[HSE06 hybrid DFT] Sn₂GeSeTe₂ (P3m1), S at the Te position (STe) (6-fold site), site fraction 1/8: calculated maximum gap around the Fermi energy = 0.457 eV, calculated energy gap between occupied and unoccupied states = 0.457 eV
[DFT (PBEsol)] Ga₃B₂As₅ (Cm), neutral B-on-As antisite (BAs) (site 4 of 5), 30-atom simulation cell: calculated maximum gap around the Fermi energy = 0.296 eV, calculated energy gap between occupied and unoccupied states = 0.000 eV
[LAK] zinc telluride (ZnTe) (F4̄3m): calculated maximum gap around the Fermi energy = 1.876 eV, calculated energy gap between occupied and unoccupied states = 1.876 eV; vs experiment: band gap = 2.26 eV (cubic, 300 K)
[HSE06 hybrid DFT] Na6MnCl8 (Fm-3m): calculated maximum gap around the Fermi energy = 5.227 eV, calculated energy gap between occupied and unoccupied states = 5.227 eV, largest local magnetic moment (spin contribution) = 4.487 μB
[HSE03] CuGaSSe (Cc), neutral Se vacancy, under +0.75% of biaxial strain in the (001) plane ({001} on the underlying tetragonal axes), 32-atom cell: calculated maximum gap around the Fermi energy = 1.356 eV, calculated energy gap between occupied and unoccupied states = 1.356 eV; vs experiment: undoped CuGaSSe (I-42d): band gap = 2.08 eV (experimental value quoted from Samanta)
[HSE06@PBE] GeCS₄ (I4̄), Sb at the Ge position (SbGe), site fraction 1/5: calculated maximum gap around the Fermi energy = 1.142 eV, calculated energy gap between occupied and unoccupied states = 0.703 eV, cell spin magnetic moment = 1 μB, largest local magnetic moment (spin contribution) = 0.110 μB
[r2SCANh] copper chromium disulfide (CuCrS₂) (R3m), Ni at the Cr position (NiCr), site fraction 1/7 (remark: doubtful: the moment doesn't fit the electron count, so bands are partly filled on this k-mesh): calculated maximum gap around the Fermi energy = 1.016 eV, calculated energy gap between occupied and unoccupied states = 0.000 eV, cell spin magnetic moment = 19.5 μB, largest local magnetic moment (spin contribution) = 3.097 μB; vs experiment: CuCrS2 (R3m): band gap = 0.83 eV (nanostructure, UV-vis-NIR absorption)
[HSE03] InGa3N4 (P3m1): calculated maximum gap around the Fermi energy = 1.494 eV, calculated energy gap between occupied and unoccupied states = 1.494 eV; vs experiment: In0.25Ga0.75N (alloy, wurtzite, P63mc): band gap = 2.71 eV (film, spectroscopic ellipsometry)
[PBE0] ordered W₀.₅Mo₀.₅Se₁.₅Te₀.₅ (P3m1), Nb at the Mo position (NbMo) (next to 6 Se), site fraction 1/6: calculated maximum gap around the Fermi energy = 0.937 eV, calculated energy gap between occupied and unoccupied states = 0.000 eV
[DFT (PBEsol)] GaAlAs2 (P3m1): calculated maximum gap around the Fermi energy = 0.929 eV, calculated energy gap between occupied and unoccupied states = 0.929 eV
[DFT (PBE)] GeSi5N8 (Pm), neutral Ge-on-Si antisite (site 5 of 5), 28-atom cell: calculated maximum gap around the Fermi energy = 3.883 eV, calculated energy gap between occupied and unoccupied states = 3.883 eV
[GFN1-xTB (tight binding)] 3R-MoSSe (R3m), Cl substituting for Se, 25% Cl: calculated maximum gap around the Fermi energy = 0.226 eV, calculated energy gap between occupied and unoccupied states = 0.000 eV; vs experiment: MoSSe (P3m1): band gap = 1.96 eV (film, 1 layer, 13 K, scanning tunnelling spectroscopy)
[HSE06@PBE] alumotantite (aluminum tantalate), neutral Ta monovacancy (VTa), 48-atom simulation cell: calculated maximum gap around the Fermi energy = 2.134 eV, calculated energy gap between occupied and unoccupied states = 1.424 eV, cell spin magnetic moment = 2.984 μB, largest local magnetic moment (spin contribution) = 0.653 μB
[HSE06@PBE] ordered Mg₀.₅Cd₀.₅Ga₂O₄ (F4̄3m), neutral O monovacancy (VO) (next to 3 Ga and 1 Mg), 28-atom simulation cell: calculated maximum gap around the Fermi energy = 1.718 eV, calculated energy gap between occupied and unoccupied states = 1.718 eV
[AM05] gold(I) bromide (AuBr), Te at the Br position (TeBr) in a sheet, with 12.5% tellurium (remark: doubtful: the moment doesn't fit the electron count, so bands are partly filled on this k-mesh): calculated maximum gap around the Fermi energy = 1.825 eV, calculated energy gap between occupied and unoccupied states = 0.000 eV
[DFT (PBE)] Al3PAsSb (Cm): calculated maximum gap around the Fermi energy = 0.876 eV, calculated energy gap between occupied and unoccupied states = 0.876 eV
[r2SCAN meta-GGA] Ti₃GeO₈ (Cm), neutral O monovacancy (VO) (site 6 of 8), 36-atom simulation cell: calculated maximum gap around the Fermi energy = 3.255 eV, calculated energy gap between occupied and unoccupied states = 0.000 eV
[HSE06 hybrid DFT] SnSiO4 (C2221), Ga substituting for Sn, 1 in 4: calculated maximum gap around the Fermi energy = 4.261 eV, calculated energy gap between occupied and unoccupied states = 0.334 eV, cell spin magnetic moment = 1 μB, largest local magnetic moment (spin contribution) = 0.186 μB
[PBEsol0] ordered W₀.₅Mo₀.₅S₀.₅Se₁.₅ (P3m1), (0001) biaxial strain, ε∥ = -2%: calculated maximum gap around the Fermi energy = 2.046 eV, calculated energy gap between occupied and unoccupied states = 2.046 eV
[HSE06@PBE] cesium tetrabromopalladate(II) (Cs₂PdBr₄) (P4/mmm) (remark: doubtful): calculated maximum gap around the Fermi energy = 2.876 eV
[HSE06@PBE] CuPt-ordered GaP₀.₅As₀.₅ (R3m), Sb at the As position (SbAs), site fraction 1/7: calculated maximum gap around the Fermi energy = 1.515 eV, calculated energy gap between occupied and unoccupied states = 1.515 eV; vs experiment: undoped GaP0.5As0.5 (alloy, F-43m): band gap = 2.05 eV
[r2SCAN+rVV10] ordered W₀.₅Mo₀.₅Se₂ (P6̄m2), neutral Se monovacancy (VSe) (next to 3 W), 24-atom supercell at +0.75% (0001) epitaxial strain: calculated maximum gap around the Fermi energy = 0.590 eV, calculated energy gap between occupied and unoccupied states = 0.590 eV; vs experiment: W0.5Mo0.5Se2 (monolayer, P63/mmc): optical gap = 1.57 eV (monolayer, 300 K, photoluminescence)
[WC] cubic perovskite strontium metasilicate: calculated maximum gap around the Fermi energy = 2.903 eV, calculated energy gap between occupied and unoccupied states = 2.903 eV
[DFT (PBEsol)] ordered Al₀.₇₅Ga₀.₂₅N (Pm3̄m), neutral Ga monovacancy (VGa), 32-atom simulation cell (remark: doubtful: the moment doesn't fit the electron count, so bands are partly filled on this k-mesh): calculated maximum gap around the Fermi energy = 3.254 eV, calculated energy gap between occupied and unoccupied states = 0.000 eV; vs experiment: Al0.75Ga0.25N (alloy, P63mc): band gap = 5.2 eV (film, doped, 295 K, photoluminescence)
[PBE0] wurtzite CdS (P63mc), Sb substituting for S, 1 in 18 (remark: doubtful): calculated maximum gap around the Fermi energy = 1.198 eV; vs experiment: undoped CdS (P63mc): band gap = 2.42 eV
[DFT (PBE)] ordered Sc₀.₂₅Ga₀.₂₅Al₀.₅N (Pm), biaxial ε∥ = +3% in (010) ∥ {11-20}_hex of the parent lattice: calculated maximum gap around the Fermi energy = 2.849 eV, calculated energy gap between occupied and unoccupied states = 2.849 eV
[HSE06+D3(BJ)] SrAg4CdO4 (C2), neutral O vacancy (4-fold site), 30-atom cell: calculated maximum gap around the Fermi energy = 1.435 eV, calculated energy gap between occupied and unoccupied states = 1.435 eV
[HSE06@PBE] boron nitride (BN), 2D sheet: calculated maximum gap around the Fermi energy = 5.641 eV, calculated energy gap between occupied and unoccupied states = 5.641 eV
[DFT (PBE)] cesium chloride (CsCl) (Cmmm), neutral Cs monovacancy (VCs), 32-atom supercell at -3% (110) epitaxial strain: calculated maximum gap around the Fermi energy = 5.319 eV, calculated energy gap between occupied and unoccupied states = 0.000 eV; vs experiment: undoped CsCl (CsCl type, Pm-3m): band gap = 8.3 eV (mostly low-temperature values)
[HSE06 hybrid DFT] ordered In₀.₇₅Ga₀.₂₅Sb₀.₂₅P₀.₇₅ (R3m), neutral Sb-on-Ga antisite (SbGa), 32-atom simulation cell: calculated maximum gap around the Fermi energy = 0.971 eV, calculated energy gap between occupied and unoccupied states = 0.971 eV
[HSE06@PBE] SiO2 (P1), neutral O vacancy (site 3 of 8), 24-atom cell: calculated maximum gap around the Fermi energy = 6.537 eV, calculated energy gap between occupied and unoccupied states = 6.537 eV; vs experiment: undoped SiO2 (phase not stated): band gap = 9.0 eV (indirect)
[HSEsol] Sn2S3Te (R-3m): calculated maximum gap around the Fermi energy = 0.466 eV, calculated energy gap between occupied and unoccupied states = 0.466 eV